Computed values

Task: estimate the r²SCAN+rVV10 with independent particles and HSE06's gap, where absorption reaches 1 per μm result for BaCu₂O₂ (space group I4₁/amd, tetragonal).
Answer: optical absorption edge taken at α = 1 μm⁻¹ 2.76 eV

Q: What does DFT-r2SCAN give for the (001) surface plane of MgZrSb (space group I4/mmm, tetragonal)?
A: The surface energy σ is 0.57 J/m².

Task: estimate the r²SCAN+U result for Mg₃MnO₄ (space group I4/mmm, tetragonal).
Answer: volume per atom 9.8 Å^3/atom

Q: What does DFT-r2SCAN give for Cu₄GeO₄ (space group P4₂/n, tetragonal)?
A: The magnetic moment per atom is 0.00 μB/atom.

Q: What does optB86b-vdW give for α-GeSe (space group Pnma, orthorhombic)?
A: The magnetic moment per atom is 0.00 μB/atom.

Q: What does phonons alone in r²SCAN, at 300 K give for Ho₃S₄ (space group Cmmm, orthorhombic)?
A: The r2SCAN electron mean free path at 300 K is 10.9 nm.

Task: estimate the DFT-r2SCAN result for orthorhombic Ca₂Ge.
Answer: maximum eigenvalue of the hole effective-mass tensor 1.98 m_e, vertical energy spacing from the valence band edge to the next band below 0.40 eV, minimum splitting between the top two valence bands near the VBM 0.30 eV and energy separation between the VBM and the opposite-spin valence band edge 0.00 eV

Task: estimate the r²SCAN+rVV10 result for Ca₃BN₃ (space group P4/mmm, tetragonal).
Answer: volume per atom 14.4 Å^3/atom
Experimentally, it has a volume of 14.78 Å³/atom (diffraction).

Task: estimate the DFT-r2SCAN result for ordered ZnSn₀.₅Ge₀.₅N₂ (space group Pmn2₁, orthorhombic).
Answer: density 6.36 g/cm3, energy above the convex hull of competing phases 11 meV/atom and energy of cohesion 3.86 eV/atom

Q: What does DFT-HSE06 give for Cu₂ZnSiSeS₃ (space group Cm, monoclinic)?
A: The ω_max(Γ) in HSE06 without LO-TO splitting is 506 cm⁻¹, the HSE06 Raman efficiency of the most intense line between 150 and 450 cm⁻¹ is 746.2 10⁻⁹ per cm and steradian, the HSE06 differential Raman cross section per unit volume summed over all non-LO lines between 150 and 450 cm⁻¹ is 2231.7 10⁻⁹ per cm and steradian, the area of the dominant Raman band in the 150–450 cm⁻¹ window normalised to the whole-spectrum area, from the HSE06 hybrid functional is 32 % and the dominant Raman peak position (HSE06, 150–450 cm⁻¹ window) is 345 cm⁻¹.

Task: estimate the DFT-r2SCAN result for Mn2Pd4GaSb (space group R-3m).
Answer: formation energy from the elements -0.51 eV/atom

Q: What does r²SCAN+rVV10 give for chalcopyrite AgGaSe₂ (space group I4̄2d, tetragonal)?
A: The elastic shear modulus is 15 GPa and the elastic modulus (E) is 41 GPa.

Task: estimate the DFT-HSE06 result for ZnSe (space group P6₃mc, hexagonal).
Answer: maximum directional lattice thermal conductivity κ_lat at T = 300 K (BTE with HSE06 force constants) 15.69 W/m-K

Task: estimate the DFT-r2SCAN result for Y2CTe (space group P63/mmc).
Answer: calculated band-gap energy 0.00 eV

Task: estimate the DFT-r2SCAN result for Ca3Cu4Si4 (space group Immm).
Answer: volume per atom 18.1 Å^3/atom

Q: What does DFT-r2SCAN give for two-layer pseudowollastonite (CaSiO₃)?
A: The magnetic moment per atom is 0.00 μB/atom.